At the AFQMC level, chalcopyrite CuGaSe₂ (at the r2SCAN geometry) (remark: in a supercell of 8 atoms, carried to the infinite crystal by the RPA) shows a volume of 22 Å³ per atom. In experiments on it, the volume is 21.76 Å³/atom (293 K, diffraction).
At the BEEF-vdW level, m-HfO₂ shows a volume of 12 Å³ per atom. When HfO2 (P21/c) is measured, the volume is 11.53 Å³/atom (diffraction).
At the B3LYP level, rutile NiF2 (space group P42/mnm) shows a computed band gap of 5.6 eV. In experiments on it, the band gap is 9.0 eV.
According to r2SCAN0, Cr₃B₄ (space group Immm) has a formation energy of -0.2 eV per atom. In experiments on it, the formation enthalpy is -281.2 kJ/mol (orthorhombic, 298 K).
According to HSEsol, Na₂ZnGe₂Se₆ (space group I4/mcm) has a lattice constant a of 7.765 Å and a lattice constant c of 18.689 Å. Measurements on it find a = 7.757, c = 18.734 Å (293 K, diffraction).
According to DFT-PBEsol, Sr₂InNbO₆ (space group P2₁/c) (remark: of the electrons alone, at long wavelengths) has a refractive index of 2.18 and a birefringence of 0.0110.
According to r2SCAN+D3, Ba₂GdInSe₅ (space group Cmc2₁) has a lattice constant a of 4.286 Å, a lattice constant b of 18.866 Å and a lattice constant c of 13.324 Å. In the lab, it shows a = 4.269, b = 18.79, c = 13.269 Å (153 K, diffraction, on the paper's own axes).
According to r2SCANh, rock-salt NaF (space group Fm-3m) has a static dielectric constant of 5. When it is measured, the static permittivity is 5.1.
According to PBE0, Y₃Fe₅O₁₂ (space group Ia-3d) has an isotropic shear modulus of 79.0 GPa, an isotropic Young's modulus of 204 GPa, an isotropic Poisson's ratio of 0.294, an elastic constant C11 of 271 GPa, an elastic constant C12 of 112 GPa and an elastic constant C13 of 112 GPa. As measured, Y3Fe5O12 (Ia-3d) has a shear modulus of 77.4 GPa (garnet, 298 K, Hill average of single-crystal stiffnesses), a Young's modulus of 200.5 GPa (polycrystal, 295 K), a Poisson's ratio of 0.29, a C11 of 268 GPa (garnet, 298 K) and a C12 of 107.7 GPa (garnet, single crystal, 300 K).
At the LAK level, rock-salt SnTe (space group Fm-3m) shows a formation energy of -0.2 eV per atom. Experimentally, it has a formation enthalpy of -14.5 kcal/mol (298 K).
At the LAK level, Ti₂CS MAX phase shows a volume of 13 Å³ per atom. When Ti2CS (P63/mmc) is measured, the volume is 12.49 Å³/atom (diffraction).
At the rVV10 level, ZrW2O8 (space group P213) shows a volume of 18 Å³ per atom. Measurements on it find a volume of 17.44 Å³/atom (diffraction).
According to optB86b-vdW, chalcopyrite CuInSe₂ (space group I-42d) has an elastic constant C33 of 74.4 GPa, an elastic constant C44 of 29.2 GPa and an elastic constant C66 of 29.2 GPa.
At the BLYP level, gray tin (Sn) shows a bulk modulus of 28 GPa. Experiment gives Sn (Fd-3m) a bulk modulus of 42.5 GPa (semiconducting form).
According to PBE0, jalpaite (Ag₃CuS₂) has a computed band gap of 1.7 eV. When it is measured, the optical gap is 1.05 eV (jalpaite, I41/amd, optical reflectance).
At the PBE+D3 level, C14 YOs₂ (space group P6₃/mmc) shows a spin moment of Os of 0.00 μB.